1. TaAsI (space group P-6m2): PBE+D3(BJ) calculated band gap 0.00 eV
2. Ge5Sn3 (space group P3m1), -1% biaxial strain in the (11-20) plane: PET-OMat-S (machine-learned potential) E_strained − E_unstrained 1.784 meV/atom, ⟨σ_∥⟩ (tension positive) -1.022 GPa
3. WMoB₄ (space group P-3m1), -1.2% biaxial strain in the (0001) plane: PBE density of states within about 0.4 eV of the Fermi energy 0.290 states/eV per atom
4. Li₂TaVO₆ (space group P4/m): PBE density 5.307 g/cm³, average nearest-neighbor distance ⟨d_NN⟩ 1.988 Å, cell parameter a 5.264 Å, unit cell dimension c 3.859 Å, mean V-site bond distance (CN = 6) 1.896 Å
5. HfTa₃Si₄ (space group Pmma): LDA V/N 15.6 Å3/atom
6. KAg₃Se₂ (space group C2/m), +1.5% biaxial strain in the (010) plane: PBE calculated band gap 0.00 eV; vs observed: unstrained KAg3Se2 (C2/m): band gap = 1.0 eV (powder, UV-vis spectroscopy)
7. SnGeTi2O8 (space group P3), at 6 GPa: LDA conduction-band effective mass 1.45 m0
8. Hf₄S₃Te₃Se₂, 2D sheet: PBEsol E_vac − E_F 5.03 eV
9. B3InN2As2 (space group P3m1): PBEsol V/N 12.2 Å3/atom
10. BaK2S2 (space group P-3m1), +0.5% uniaxial strain along [11-20]: PBEsol E_strained − E_unstrained 0.057 meV/atom, σ_uniaxial (tensile > 0) 0.173 GPa
11. SnS₂ (space group Ibam): PET-OMAD-S+D3(BJ) (machine-learned potential) V/N 26.0 Å3/atom
12. defect chalcopyrite HgGa₂Se₄ (space group I-4): PET-OMat-S (machine-learned potential) V/N 27.2 Å3/atom
13. RbKNiSb2 (space group Cmcm): PBE ΔE_f -0.35 eV per atom
14. SnCdS2, sheet, on the lattice of SnCdSe2: vdW-DF-cx (remark: doubtful) electron affinity 4.35 eV
15. In₈P₃As₂Sb₃ (space group Pm): SevenNet-0 (machine-learned potential) V/N 30.8 Å3/atom
16. RbLaO₂ (space group R-3m): PBE+D3 calculated band gap 3.49 eV
17. Cu₄SSeTe₂ (space group P3m1): MACE-MPA-0 (machine-learned potential) bulk modulus B_0 56 GPa
18. Ru₂GeSi (space group P2₁), +1.6% uniaxial strain along [010], other dimensions held: PBE average nearest-neighbor distance ⟨d_NN⟩ 2.436 Å, minimum first-shell distance around Ru 2.422 Å, maximum first-shell Ru–neighbour separation r_max 2.999 Å
19. CaOsO₂S (space group P4/mmm): SevenNet-0 (machine-learned potential) ΔE_f -1.35 eV per atom
20. HfZrN₂ (space group P-6m2), +2.4% biaxial strain in the (0001) plane: PBEsol density of states within about 0.2 eV of the Fermi energy 0.244 states/eV per atom, E_strained − E_unstrained 24.38 meV/atom, ⟨σ_∥⟩ (tension positive) 14.08 GPa
21. Sb2V2P3Cl3 (space group Pmm2): PBE magnetization M 0.39 μB per atom
22. tetragonal perovskite CaMnO₃: PBEsol highest spin magnetic moment among all atomic sites 2.484 μ_B; vs observed: CaMnO3 (orthorhombic perovskite, Pnma): ordered moment = 2.75 μB (for Mn)
23. Y₂ScAlO₆ (space group P-6m2), at 6 GPa: PBEsol directionally averaged hole effective mass (harmonic mean) 1.365 m0
24. PbZrO3 (space group P4mm): revTPSS V/N 14.7 Å3/atom; vs observed: PbZrO3 (Pbam): volume = 14.25 Å³/atom (300 K, diffraction)
25. GeSiO₄ (space group P2₁), +1.6% biaxial strain in the (001) plane, other dimensions held: PBEsol E_strained − E_unstrained 0.506 meV/atom, ⟨σ_∥⟩ (tension positive) 0.716 GPa
26. Sr₃ZrTi₂O₉ (space group P4/mmm), +1% biaxial strain in the (110) plane: rigid-ion Morse (force field) V/N 13.1 Å3/atom
27. low-temperature Mn₄Al₁₁: PBE V/N 14.0 Å3/atom; vs observed: volume = 14.45 Å³/atom (diffraction)
28. La₂CF (space group R-3m): SevenNet-l3i5 (machine-learned potential) V/N 20.3 Å3/atom
29. calcite (CaCO₃), +0.8% biaxial strain in the (0001) plane: r2SCAN+D4 directionally averaged hole effective mass (harmonic mean) 2.691 m0, E_strained − E_unstrained 0.583 meV/atom, ⟨σ_∥⟩ (tension positive) 1.096 GPa
30. HfTaSi₂ (space group R-3m): PET-OMat-S (machine-learned potential) V/N 18.0 Å3/atom
31. Ni₄Cd₃Si₃ (space group Pm), +2.4% biaxial strain in the (100) plane: PBEsol V/N 14.8 Å3/atom
32. reidite (ZrSiO4) (space group I41/a): PET-OMat-S (machine-learned potential) V/N 10.1 Å3/atom; vs observed: volume = 10.09 Å³/atom (diffraction)